Computed values

MS2 predicts that M-type lutetium orthotantalate has a theoretical smallest direct gap of 4.371 eV.
DFT (LDA) gives SiZrGe2O8 (Pmm2) a theoretical smallest direct gap of 2.308 eV.
HSE03 predicts that ordered Si0.125Ge0.875 (P-43m) has a theoretical smallest direct gap of 0.719 eV.
mBJ predicts that Rb2CaH4 (I4/mmm) (-3% biaxial strain in the (110) plane) has a theoretical smallest direct gap of 5.293 eV.
LDA+SOC predicts that Mg4CBr4 (I4/mmm) (at 6 GPa) has a theoretical smallest direct gap of 1.126 eV.
GW (G0W0 from PBE) gives Sr2HfPbO6 (Fm-3m) a theoretical smallest direct gap of 3.326 eV.
DFT-PBEsol gives thallium monofluoride (Pm-3m) a theoretical smallest direct gap of 1.567 eV.
HSE06@PBE predicts that Sn3S4Se2 (Cm) (-2.25% biaxial strain in the (001) plane, other dimensions held) has a theoretical smallest direct gap of 1.638 eV.
DFT-HSE06 gives FeOCl-type titanium nitride bromide (under uniaxial strain of -3% in the [001] direction) a theoretical smallest direct gap of 1.569 eV.
rSCAN predicts that cubic strontium zirconium trioxide has a theoretical smallest direct gap of 4.184 eV.
HSE06@PBE gives In5AlN6 (Cm) (at 5 GPa) a theoretical smallest direct gap of 1.236 eV.
DFT-HSE06 predicts that ordered HfS0.5Se1.5 (P3m1) has a theoretical smallest direct gap of 1.988 eV. Experimentally, HfS0.5Se1.5 (alloy, P-3m1) has a band gap of 1.35 eV (300 K, optical absorption edge).
DFT-r2SCAN predicts that CaMg2As2 (P-3m1) has a theoretical smallest direct gap of 2.333 eV.
rev-vdW-DF2 predicts that ZnPbO2 (P4mm) (in the unit cell of ZnSnO2) has a theoretical smallest direct gap of 1.907 eV.
HSEsol predicts that ordered Ge0.5Sn0.5BrI (R3m) has a theoretical smallest direct gap of 2.373 eV.
GW (G0W0 from PBE) gives CuPt-ordered Ga0.5Al0.5As (+3.6% [0001] uniaxial strain, lateral dimensions fixed) a theoretical smallest direct gap of 1.403 eV.
HSE06@PBE gives Sn4S2TeSe (Pm) (+1.2% biaxial strain in the (001) plane) (remark: doubtful: the step to a band edge, which was taken from another method's bands, may not hold here) a theoretical smallest direct gap of 1.200 eV.
vdW-DF-cx predicts that Sc2GeHfO7 (Cm) has a theoretical smallest direct gap of 4.489 eV.
DFT-PBEsol gives Cs2TlInF6 (Fm-3m) a theoretical smallest direct gap of 4.410 eV.
PBEsol0 predicts that GeSi5 (P3m1) (at 3 GPa) has a theoretical smallest direct gap of 2.929 eV.
GLLB-SC gives a 2D form of stannous telluride (+0.75% in-plane uniaxial strain perpendicular to the shortest lattice vector) (remark: doubtful: the k-points may have missed a band edge, or a crossing of bands) a theoretical smallest direct gap of 1.127 eV.
HSE06@PBE predicts that ordered Cs0.5K0.5HF2 (I422) ((001) biaxial strain, ε = +1.6%) has a theoretical smallest direct gap of 8.646 eV.
DFT-PBE gives ordered Hf0.75Zr0.25O2 (Amm2) a theoretical smallest direct gap of 4.587 eV.
HSE06@PBE predicts that ordered Ge0.5Si2.5N4 (Pm) ((001) biaxial strain, ε = -0.8%) has a theoretical smallest direct gap of 5.674 eV.
DFT-r2SCAN gives ordered TiSi0.5Ge0.5O4 (Immm) ((001) biaxial strain, ε = +0.5%) a theoretical smallest direct gap of 1.610 eV.
WC gives vacancy-ordered double perovskite Cs2SnCl6 (Fm-3m) (at 1 GPa) a theoretical smallest direct gap of 2.540 eV. Experiment gives Cs2SnCl6 (vacancy-ordered double perovskite, Fm-3m) at ambient pressure a band gap of 3.9 eV.
HSE06@PBE gives spinel zinc gallium oxide (Fd-3m) (+3.6% [111] uniaxial strain, lateral dimensions fixed) a theoretical smallest direct gap of 4.035 eV.
DFT-PBE gives CdZn2O3 (Cm) (+2.25% [100] uniaxial strain, lateral dimensions fixed) a theoretical smallest direct gap of 0.219 eV.
HSE06@PBE gives ordered Cd0.5Zn0.5S0.5Se0.5 (P3m1) (at 4 GPa) a theoretical smallest direct gap of 1.592 eV. In the lab, Cd0.5Zn0.5S0.5Se0.5 (wurtzite, P63mc) shows a band gap of 2.45 eV (film, 300 K, optical transmission).
PBEsol0 gives ordered PbS0.5Se0.5 (P3m1) a theoretical smallest direct gap of 2.225 eV. In experiments on PbS0.5Se0.5 (alloy, Fm-3m), the band gap is 0.33 eV (300 K).
HSE06@PBE gives K2GeAs2 (Ibam) ((001) biaxial strain, ε = +3%) a theoretical smallest direct gap of 1.626 eV.
DFT-PBE predicts that NiO2 (Fd-3m) (-3% biaxial strain in the (001) plane, other dimensions held) has a theoretical smallest direct gap of 1.197 eV.